When As3 Ga2 In4 Sb3 in C2, #5 is calculated with PET-MAD-S 1.6 (machine-learned potential), the volume is 29.5 Å³/atom. When the (100) surface of B3N2As in C2/m (16.2 Å film) is calculated with DFT (LDA), the density of states within about 0.2 eV of the Fermi level is 0.133 states/eV per atom. When 1T'-MoTe2 is calculated with PBE+D3(BJ), the lattice constant a is 6.335 Å, the lattice constant b is 3.470 Å, the lattice constant c is 13.29 Å, the density is 8.004 g/cm³, the mean distance to the nearest neighbour is 2.729 Å and the β of the conventional cell is 94.02 °. Experiment gives it a = 6.328, b = 3.477 Å (1T' monoclinic, 300 K, monoclinic setting, neutron powder diffraction, on the paper's own axes) and a density of 7.67 g/cm³ (β, monoclinic). We ran DFT-PBE on As3 Ga4 In4 P2 Sb3 in C2, #5 and found that its density is 5.133 g/cm³, its mean distance to the nearest neighbour is 2.570 Å, its lattice constant a is 8.563 Å, its lattice constant b is 24.41 Å, its lattice constant c is 6.068 Å and its β of the conventional cell is 134.8 °.